Calculated properties

K4HgP2 (R-3m); DFT (PBE); lattice constant a 5.705 Å; lattice constant c 27.33 Å; density 2.709 g/cm³; mean distance to the nearest neighbour 2.936 Å [expt.: a = 5.671, c = 26.977 Å (diffraction)]
intermetallic Hf4AuCuAl6 (C2/m), (001) plane strained biaxially by +1%; DFT (PBEsol); lattice constant a 8.975 Å; lattice constant b 5.306 Å; lattice constant c 9.061 Å; density 9.332 g/cm³; mean distance to the nearest neighbour 2.717 Å; shortest distance from Al to its first shell of neighbours 2.505 Å
intermetallic FeCoPdNi (Pmmm), (100) plane strained biaxially by +3%; DFT (PBEsol); lattice constant a 3.427 Å; lattice constant b 3.688 Å; lattice constant c 3.802 Å; density 9.672 g/cm³; mean distance to the nearest neighbour 2.517 Å; shortest distance from Ni to its first shell of neighbours 2.517 Å
Zr3Ge3N8 (R-3m); DFT (PBE); lattice constant a 6.137 Å; lattice constant c 15.56 Å; density 5.925 g/cm³; mean distance to the nearest neighbour 2.054 Å
SnGe2O6 (C222); DFT (PBEsol); lattice constant a 5.494 Å; lattice constant b 9.797 Å; lattice constant c 6.124 Å; density 3.627 g/cm³; mean distance to the nearest neighbour 1.760 Å
W2Mo2SSe7 (Pm), +4.5% biaxial strain in the (001) plane; r2SCAN+D3(BJ); lattice constant a 5.941 Å; lattice constant b 3.431 Å; lattice constant c 12.74 Å; density 7.316 g/cm³; mean distance to the nearest neighbour 2.530 Å; shortest distance from S to its first shell of neighbours 2.440 Å
ScMn4O8 (scandium manganese oxide) (P6_3mc); PBE+U; lattice constant a 5.999 Å; lattice constant c 9.514 Å
CdZnSn2O6 (R3), +1.5% uniaxial strain along [0001]; DFT (PBEsol); lattice constant a 5.381 Å; lattice constant c 14.59 Å; density 6.960 g/cm³; mean distance to the nearest neighbour 2.063 Å; shortest distance from Zn to its first shell of neighbours 2.054 Å; longest distance from Zn to its first shell of neighbours 2.305 Å
B3 hafnium mononitride; DFT (PBEsol); lattice constant a 4.867 Å; density 11.09 g/cm³; mean distance to the nearest neighbour 2.107 Å; shortest distance from Hf to its first shell of neighbours 2.107 Å; longest distance from Hf to its first shell of neighbours 2.107 Å [expt.: HfN (Fm-3m): density = 14 g/cm³]
FeNi2ReO6 (R3); PBE+U; lattice constant a 5.117 Å; lattice constant c 13.99 Å
intermetallic NiCu2 (I4/mmm), (001) plane strained biaxially by +0.8%; DFT (PBE); lattice constant a 2.559 Å; lattice constant c 10.62 Å; density 8.871 g/cm³; mean distance to the nearest neighbour 2.514 Å; shortest distance from Ni to its first shell of neighbours 2.514 Å; longest distance from Ni to its first shell of neighbours 2.559 Å
intermetallic Pr3Ni3Pb4 (I-43d); DFT (PBE); lattice constant a 9.896 Å
InGaCuO4 (indium gallium copper oxide) (R3m), uniaxial [0001] strain of +2%; DFT (PBEsol); lattice constant a 3.356 Å; lattice constant c 25.05 Å; density 6.365 g/cm³; mean distance to the nearest neighbour 1.983 Å; shortest distance from In to its first shell of neighbours 2.177 Å; longest distance from In to its first shell of neighbours 2.240 Å
L11 CoPt; DFT (PBE); lattice constant a 2.701 Å; lattice constant c 12.93 Å; density 15.49 g/cm³; mean distance to the nearest neighbour 2.660 Å; shortest distance from Pt to another atom 2.660 Å [expt.: CoPt (P4/mmm): density = 15.5 g/cm³ (equiatomic permanent-magnet alloy)]
Ga2TeSe, sheet; DFT (PBEsol); lattice constant a 3.907 Å; mean distance to the nearest neighbour 2.504 Å; height between the outermost atoms 4.893 Å; shortest distance from Se to its first shell of neighbours 2.515 Å; longest distance from Se to its first shell of neighbours 2.515 Å
Mn6RuPtN2 (manganese ruthenium platinum nitride) (P4/mmm), (001) plane strained biaxially by -0.75%; DFT (PBEsol) (remark: doubtful); lattice constant a 3.754 Å; lattice constant c 7.691 Å; density 10.02 g/cm³; mean distance to the nearest neighbour 2.038 Å; shortest distance from Mn to its first shell of neighbours 1.884 Å; longest distance from Mn to its first shell of neighbours 1.926 Å
Zr10SiAsSb6 (P-31m), uniaxial [0001] strain of +1%; DFT-LDA; lattice constant a 8.496 Å; lattice constant c 5.833 Å; density 7.952 g/cm³; mean distance to the nearest neighbour 2.800 Å; shortest distance from Zr to its first shell of neighbours 2.655 Å; longest distance from Zr to its first shell of neighbours 3.141 Å
SrNi2Ge2 (I4/mmm); DFT (PBE); lattice constant a 4.200 Å; lattice constant c 10.35 Å; density 6.372 g/cm³; mean distance to the nearest neighbour 2.568 Å; shortest distance from Sr to its first shell of neighbours 3.310 Å; longest distance from Sr to its first shell of neighbours 3.711 Å [expt.: a = 4.178, c = 10.252 Å (ThCr2Si2 type, polycrystal, powder X-ray diffraction)]
ordered SnSe0.25Te0.75 (P4/mmm), (001) plane strained biaxially by -4.5%; DFT (PBEsol); lattice constant a 4.189 Å; lattice constant c 12.48 Å; density 7.103 g/cm³; mean distance to the nearest neighbour 2.964 Å; shortest distance from Te to its first shell of neighbours 2.962 Å; longest distance from Te to its first shell of neighbours 3.254 Å
Ti2MoVSi4 (Pmm2), -1.5% biaxial strain in the (010) plane; DFT (PBE); lattice constant a 2.894 Å; lattice constant b 8.108 Å; lattice constant c 4.851 Å; density 5.178 g/cm³; mean distance to the nearest neighbour 2.580 Å; shortest distance from Ti to its first shell of neighbours 2.647 Å
LuLaRu6Si4 (lutetium lanthanum ruthenium silicide) (P6/mmm); r2SCAN meta-GGA; lattice constant a 5.574 Å; lattice constant c 7.227 Å; density 8.819 g/cm³; mean distance to the nearest neighbour 2.543 Å; shortest distance from Si to its first shell of neighbours 2.401 Å; longest distance from Si to its first shell of neighbours 2.438 Å
ScZn2Te3F (P-6m2); DFT (PBEsol); lattice constant a 3.931 Å; lattice constant c 10.79 Å; density 6.638 g/cm³; mean distance to the nearest neighbour 2.642 Å
In2GaN3 (indium gallium nitride) (Cm), (010) plane strained biaxially by -0.5%; DFT (PBEsol); lattice constant a 12.55 Å; lattice constant b 3.418 Å; lattice constant c 8.068 Å; density 6.779 g/cm³; mean distance to the nearest neighbour 2.027 Å; shortest distance from In to its first shell of neighbours 2.113 Å
tetragonal zirconium dioxide, (001) plane strained biaxially by +2%; DFT (PBE); lattice constant a 3.695 Å; lattice constant c 5.242 Å; density 5.718 g/cm³; mean distance to the nearest neighbour 2.099 Å; shortest distance from Zr to its first shell of neighbours 2.099 Å; longest distance from Zr to its first shell of neighbours 2.099 Å [expt.: unstrained ZrO2 (P42/nmc): a = 3.599, c = 5.159 Å (powder X-ray diffraction); unstrained ZrO2 (tetragonal, P42/nmc): density = 6.1 g/cm³ (high-temperature form)]
ScAlZrO5 (Amm2), at 6 GPa; r2SCAN meta-GGA; lattice constant a 10.25 Å; lattice constant b 3.759 Å; lattice constant c 9.944 Å; density 4.216 g/cm³; mean distance to the nearest neighbour 1.939 Å; mean distance from the Sc site to its 6 nearest neighbours 2.073 Å
Ti2CN (R-3m), uniaxial [1-100] strain of +1.5%; DFT (PBE); lattice constant a 3.065 Å; lattice constant c 14.86 Å; density 5.064 g/cm³; mean distance to the nearest neighbour 2.145 Å; shortest distance from N to its first shell of neighbours 2.152 Å; longest distance from N to its first shell of neighbours 2.175 Å
BaNi2As2 (barium nickel arsenide) (C2/m), (001) plane strained biaxially by -0.8%; DFT (PBEsol); lattice constant a 11.91 Å; lattice constant b 4.078 Å; lattice constant c 4.166 Å; density 7.032 g/cm³; mean distance to the nearest neighbour 2.526 Å; shortest distance from Ni to its first shell of neighbours 2.323 Å
intermetallic Co3Ag (Pmmm); DFT (PBEsol); lattice constant a 2.598 Å; lattice constant b 3.462 Å; lattice constant c 5.367 Å; density 9.796 g/cm³; mean distance to the nearest neighbour 2.401 Å; shortest distance from Ag to its first shell of neighbours 2.598 Å
Zr2InC MAX phase; r2SCAN meta-GGA; lattice constant a 3.364 Å; lattice constant c 15.04 Å; density 6.970 g/cm³; mean distance to the nearest neighbour 2.523 Å; shortest distance from In to its first shell of neighbours 3.184 Å; longest distance from In to its first shell of neighbours 3.364 Å [expt.: a = 3.34, c = 14.91 Å (MAX phase), density = 7.1 g/cm³ (theoretical density from lattice parameters)]
FeCo3Cr2O8 (iron cobalt chromium oxide) (Cm); PBE+U; lattice constant a 10.41 Å; lattice constant b 5.925 Å; lattice constant c 5.955 Å; β of the conventional cell 124.3 °
Tm4NiCd (F-43m); DFT (PBE); lattice constant a 13.31 Å [expt.: a = 13.31 Å (Guinier powder X-ray diffraction)]
InCuGa2O4 (P-6m2); DFT (PBEsol); lattice constant a 2.985 Å; lattice constant c 12.25 Å; density 6.705 g/cm³; mean distance to the nearest neighbour 1.973 Å; shortest distance from O to its first shell of neighbours 1.843 Å; longest distance from O to its first shell of neighbours 2.256 Å